## NiO [P6₃/mmc]
DFT-PBE results
largest on-site spin moment: 1.329 Bohr magnetons
measured: NiO (rocksalt (cubic), antiferromagnetic, Fm-3m): ordered moment = 1.77 μB (for Ni)

## perovskite MnRbF₃
DFT-HSE06 results
largest on-site spin moment: 4.608 Bohr magnetons

## Co₄HfP₂ [P4₂/mnm]
DFT-PBE results
largest on-site spin moment: 0.290 Bohr magnetons

## VWSeTe₃ [P3m1]
DFT-r2SCAN results
largest on-site spin moment: 1.154 Bohr magnetons

## RbVOF4 [Pnma]
DFT-r2SCAN results
largest on-site spin moment: 0.000 Bohr magnetons

## FeCsPO₄ [Pna2₁]
PBE+U results
largest on-site spin moment: 3.720 Bohr magnetons

## NaKNiF4 [I4mm], -2.4% biaxial strain in the (001) plane
DFT-PBEsol results
largest on-site spin moment: 1.689 Bohr magnetons
total energy per atom referenced to zero strain: 7.718 meV/atom
mean biaxial stress (tension positive): -3.480 GPa

## CoCO3 [R-3c], on the lattice of MnCO3
DFT-PBE results
largest on-site spin moment: 2.541 Bohr magnetons

## Cr₂MgCa₂O₇ [Cmc2₁]
DFT-r2SCAN results
largest on-site spin moment: 2.080 Bohr magnetons

## orthorhombic PVO₄ [Cmcm], FM
DFT-PBE results
largest on-site spin moment: 1.502 Bohr magnetons
measured: PVO4 (Cmcm): ordered moment = 0.8 μB (for V, at 2 K, by neutron diffraction, on a powder)

## cubic double perovskite MoNiSr₂O₆, biaxial ε∥ = +2%, (001) plane
DFT-PBEsol results
largest on-site spin moment: 1.558 Bohr magnetons
total energy per atom referenced to zero strain: 7.351 meV/atom
mean biaxial stress (tension positive): 4.995 GPa
measured: MoNiSr2O6 (I4/m): ordered moment = 1.88 μB (for Ni, at 20 K, by neutron diffraction, on a powder)

## V₂NiPtO₆ [Pbam]
PBE+U results
largest on-site spin moment: 1.780 Bohr magnetons

## NiRbCl₃ [P6₃/mmc], uniaxial strain ∥ [0001]: +1%
DFT-PBE results
largest on-site spin moment: 1.489 Bohr magnetons
total energy per atom referenced to zero strain: 0.240 meV/atom
applied uniaxial stress (σ > 0 for tension): 0.469 GPa
measured: unstrained NiRbCl3 (P63/mmc): ordered moment = 1.3 μB (for Ni, at a low temperature, by neutron scattering)

## MgCoSnO4 [Pnma]
DFT-r2SCAN results
largest on-site spin moment: 2.690 Bohr magnetons

## Mn₄Re₂O₉ [P-3c1]
DFT-r2SCAN results
largest on-site spin moment: 4.450 Bohr magnetons

## Zr₂MnO₅ [Cmcm]
PBE+U results
largest on-site spin moment: 4.620 Bohr magnetons

## Ni₃Mn₄LiO₁₂ [R-3]
PBE+U results
largest on-site spin moment: 3.250 Bohr magnetons

## GaAg₂Mn₃O₈ [P2/c]
PBE+U results
largest on-site spin moment: 4.070 Bohr magnetons

## MgCuO2 [P-6m2]
HSEsol results
largest on-site spin moment: 0.772 Bohr magnetons

## Cr4MnIn [P63mc]
DFT-PBE results
largest on-site spin moment: 2.510 Bohr magnetons

## H4FePtO4 [P2/m], on the lattice of H4FeNiO4
DFT-HSE06 results
largest on-site spin moment: 3.469 Bohr magnetons

## GeNi₄O₇ [P6₃]
DFT-r2SCAN results
largest on-site spin moment: 1.640 Bohr magnetons

## Pb2TiMnO6 [Fm-3m]
DFT-HSE06 results
remark: not the ground state
largest on-site spin moment: 2.844 Bohr magnetons

## Cs4Rb2Mn2O5 [C2/m]
PBE+U results
largest on-site spin moment: 4.420 Bohr magnetons

## SnMnCl₆ [R3]
DFT (LDA) results
largest on-site spin moment: 4.339 Bohr magnetons

## Mn₃PO₄F₃ [R3]
DFT-r2SCAN results
largest on-site spin moment: 4.560 Bohr magnetons

## Mn₂ZrSr₃O₉ [P6₃/mmc]
DFT-r2SCAN results
largest on-site spin moment: 2.790 Bohr magnetons

## MnGa4 [Im-3m], +3.6% biaxial strain in the (001) plane, other dimensions held
DFT-PBEsol results
largest on-site spin moment: 1.282 Bohr magnetons
mean biaxial stress (tension positive): 7.131 GPa
measured: MnGa4 (Im-3m): ordered moment = 0.8 μB (for Mn, at 1.5 K, by neutron powder diffraction, on a polycrystal)

## Pd2CoNiO4 [C2/m]
DFT-HSE06 results
largest on-site spin moment: 1.349 Bohr magnetons

## W₂NiLi₂O₈ [P-1], biaxial ε∥ = +1%, (010) plane
mBJ results
largest on-site spin moment: 1.819 Bohr magnetons
measured: W2NiLi2O8 (P-1): ordered moment = 1.8 μB (for Ni, at 1.5 K, by neutron diffraction, on a powder)

## BiPFe₂O₆ [R3m], magnetic moments reversed on every other (10-11) plane
DFT-PBEsol results
largest on-site spin moment: 3.693 Bohr magnetons

## SbFeO3 [R3c], +0.75% shear strain between [11-20] and [0001]
DFT-PBEsol results
largest on-site spin moment: 3.443 Bohr magnetons
total energy per atom referenced to zero strain: 0.029 meV/atom
shear component of the stress tensor: 0.118 GPa